Calculated properties

formula & space group & method & result & experimental value \\
\hline
K$_{3}$Y$_{3}$TcO$_{8}$ & R$\bar{3}$m & r2SCAN & ΔE$_{f}$ -2.76 eV per atom & - \\
Ni$_{5}$PtZn$_{2}$ & Cmmm & r2SCAN & interband part of Im ε(ω) at a photon energy of 3 eV 9.9; interband part of Im ε(ω) at a photon energy of 5 eV 6.9 & - \\
Cs3(B12Cl12)I & R-3m & r2SCAN & V$_{zz}$(Cs) -2.98 ×10²¹ V/m²; asymmetry parameter η of the Cs EFG tensor 0.13; absolute value of the nuclear quadrupole coupling constant of cesium 0.247 MHz; highest pure quadrupole resonance frequency of cesium 0.053 MHz; V$_{zz}$(I) -4.11 ×10²¹ V/m²; asymmetry parameter η of the I EFG tensor 0.00 & - \\
Cs$_{8}$Sb$_{2}$Te & Immm & r²SCAN + spin-orbit coupling & valence-band spin splitting 0.00 meV; coefficient α of the SOC-induced valence-band spin splitting 0.00 eV Å; spin-orbit-induced spin splitting in the conduction band 0.00 meV; coefficient α of the linear-in-k spin splitting in the conduction band 0.00 eV Å & - \\
K$_{3}$PaPu$_{2}$Se$_{6}$ & C2/m & HSE06 & computed band gap 0.46 eV & - \\
ZrTiNi & P4/nmm & r2SCAN & N_4d(E$_{F}$) of Zr in states/(eV·Zr atom) 0.56; N_3d(E$_{F}$) of Ti in states/(eV·Ti atom) 0.53; N_3d(E$_{F}$) of Ni in states/(eV·Ni atom) 0.28 & - \\
RaV(PO$_{4}$)$_{2}$ & C2/m & r²SCAN+U shifted to the HSE06 gap & principal refractive index at 589 nm (axis inclined 16° to c) 1.80; refractive index along the b axis at 589 nm 1.82; index of refraction at 589 nm along a principal axis tilted 21° from a 1.95 & - \\
CaIrZnAl & Amm2 & r2SCAN & V$_{zz}$(Zn) 4.91 ×10²¹ V/m²; asymmetry parameter η of the Zn EFG tensor 0.16; absolute value of the nuclear quadrupole coupling constant of zinc 14.5 MHz; highest pure quadrupole resonance frequency of zinc 4.33 MHz; V$_{zz}$(Al) 3.25 ×10²¹ V/m²; asymmetry parameter η of the Al EFG tensor 0.72 & - \\
BaPdCu$_{5}$P$_{2}$ & P4/mmm & r2SCAN & λ$_{dip}$ (reflectance) 410 nm; reflectance R(λ$_{dip}$) 37 % & - \\
Fe2TiO5 & Cmc21 & r²SCAN+U & computed minimum direct band gap 2.69 eV & Fe2TiO5 (alloy, Cmcm): smallest direct gap 2.16 eV (diffuse reflectance) \\
LaAgSe$_{2}$ & R$\bar{3}$m & r²SCAN+rVV10 & average Bader volume of Ag 20.5 Å3; average Bader volume of La 21.6 Å3; average Bader volume of Se 30.1 Å3 & - \\
MnRuAl$_{2}$ & P4/mmm & r2SCAN & elastic shear modulus 108 GPa; Young's modulus 261 GPa; negative ratio of transverse to axial strain 0.21; crystal density 6.38 g/cm^3; bulk modulus 150 GPa; elastic anisotropy index Aᵁ 0.30 & - \\
HfMn3B2 & P6/mmm & r2SCAN & interband part of Im ε(ω) at a photon energy of 3 eV 15; interband part of Im ε(ω) at a photon energy of 5 eV 9.9 & - \\
TaPd$_{6}$Au & P4/mmm & r2SCAN & second-order elastic constant C$_{11}$ 255 GPa; second-order elastic constant C$_{12}$ 171 GPa; second-order elastic constant C$_{13}$ 157 GPa; second-order elastic constant C$_{33}$ 253 GPa; second-order elastic constant C$_{44}$ 88.3 GPa; second-order elastic constant C$_{66}$ 108 GPa & - \\
Na$_{4}$InPu$_{3}$S$_{8}$ & R$\bar{3}$m & HSE06 & computed band gap 1.10 eV & - \\
Ni$_{5}$Ga$_{2}$Al & I4/mmm & r2SCAN & ħω_p 4.68 eV; Fermi velocity v$_{F}$ (rms) 4.38 ×10⁵ m/s; ρ$_{0}$ × λ 10.8 ×10⁻¹⁶ Ω m²; lowest plasma frequency ω$_{p}$ 4.12 eV; largest intraband plasma frequency 5.65 eV; ρ × λ (best axis) 8.48 ×10⁻¹⁶ Ω m² & - \\